Q: What does DFT-r2SCAN give for MoSi2-type Hf₂Cu in I4/mmm, #139?
A: The volume is 18.5 A^3/atom.
Experiment gives it a volume of 18.64 Å³/atom (diffraction).

Q: What does optB86b-vdW give for LaAuSb2 in P4/nmm?
A: The volume is 25.9 A^3/atom.
Experiment gives it a volume of 25.66 Å³/atom (diffraction).

Q: What does r2SCAN+D3 give for Ce7 Ni3 in P6₃mc, #186 (remark: it relaxed far from the starting structure)?
A: The volume is 22.4 A^3/atom.

Task: estimate the OFR2 result for pyrite-type rhodium diselenide.
Answer: volume 18.1 A^3/atom
Experimentally, it has a volume of 17.84 Å³/atom (diffraction).

Q: What does r2SCAN+rVV10, at 300 K with vibrations give for NaCl-type sodium iodide?
A: The volume is 33.9 A^3/atom.
Experiment gives it a volume of 33.90 Å³/atom (diffraction).

Q: What does r2SCAN+D4 give for beta-brass (CuZn) in Pm3̄m, #221?
A: The volume is 12.3 A^3/atom.
Experimentally, it has a volume of 12.77 Å³/atom (diffraction).

Q: What does DFT-r2SCAN give for magnesium indium sulfide in Imma, #74?
A: The volume is 22.3 A^3/atom.
Experimentally, MgIn2S4 (Fd-3m) has a volume of 21.80 Å³/atom (diffraction).

Task: estimate the r2SCAN0 result for Cd4As2Br3 in Pa-3.
Answer: volume 28.6 A^3/atom
Measurements on it find a volume of 27.95 Å³/atom (150 K, diffraction).

Q: What does r2SCAN+D3 give for Nb2 S11 Tl4 in P1̄, #2?
A: The volume is 25.5 A^3/atom.
Measurements on it find a volume of 25.44 Å³/atom (diffraction).

Q: What does optB86b-vdW give for A15 trichromium silicide?
A: The volume is 11.3 A^3/atom.
As measured, it has a volume of 11.81 Å³/atom (diffraction).

Q: What does revPBE give for Se4 Sn2 Sr1 in Fdd2, #43 (remark: it relaxed far from the starting structure)?
A: The volume is 34.0 A^3/atom.
As measured, it has a volume of 28.99 Å³/atom (293 K, diffraction).

Task: estimate the BEEF-vdW result for B5 Cd1 K3 O10 in P2₁/c, #14.
Answer: volume 14.8 A^3/atom
In the lab, it shows a volume of 13.75 Å³/atom (296 K, diffraction).